Simulation summary

Task: estimate the LDA result for NiRu (P4/mmm, No. 123) (+1.5% uniaxial strain along [100]) (remark: without LO-TO splitting).
Answer: highest Γ-point phonon frequency 248 cm⁻¹

Task: estimate the GGA-PBEsol result for HfAl₂SrO₆ (R32, No. 155) (remark: doubtful).
Answer: direction-averaged hole mass m_h (harmonic mean) 1.035 m₀

Q: What does rVV10 give for GeSiC2 (P-6m2)?
A: The lattice parameter a is 3.182 Å, the c is 7.179 Å, the density is 3.291 g/cm³ and the ⟨d_NN⟩ is 1.837 Å.

Task: estimate the PBE+D3(BJ) result for Hf2SSe3 (P-3m1) (+2% biaxial strain in the (0001) plane, other dimensions held).
Answer: ⟨d_NN⟩ 2.639 Å, smallest first-neighbour distance of hafnium 2.557 Å and maximum first-shell bond length around hafnium 2.692 Å

Q: What does WC give for L10 CuAu (at 6 GPa)?
A: The density of states within about 0.2 eV of the Fermi energy is 0.304 states/eV per atom and the average v_F is 10.77 10⁵ m/s.

Task: estimate the PET-OMAD-S+D3(BJ) (machine-learned potential) result for Ge₅SiP₆ (Cm, No. 8) (-1.2% uniaxial strain along [100]).
Answer: energy difference ΔE with respect to the unstrained lattice 0.420 meV/atom and uniaxial normal stress (compression negative) -0.613 GPa

Q: What does GGA-PBE give for hexagonal gallium nitride?
A: The elastic constant C33 is 354.1 GPa, the elastic constant C44 is 89.25 GPa, the polycrystalline Poisson's ratio ν (Hill average) is 0.246, the theoretical Vickers hardness (H_v, empirical model) is 15.77 GPa, the longitudinal wave velocity of the polycrystalline aggregate is 7.243 km/s and the isotropic aggregate V_S is 4.204 km/s.
Measurements on it find a C33 of 398 GPa (single crystal, 300 K), a C44 of 105 GPa (wurtzite, single crystal, bulk), a Poisson's ratio of 0.23 (biaxial strain, survey of literature data, x-ray lattice strain), a Knoop hardness of 10.8 GPa (wurtzite, 300 K), a longitudinal speed of sound of 7.8 km/s (from the single-crystal elastic constants) and a transverse speed of sound of 4.444 km/s (single crystal, average of measured single-crystal elastic constants).

Q: What does PBE+D3(BJ) give for GeSn3S5Se3 (Pm) (-0.8% biaxial strain in the (001) plane)?
A: The maximum first-shell bond length around sulfur is 2.596 Å and the ε_zz (z normal to the (001) plane) is 0.754 %.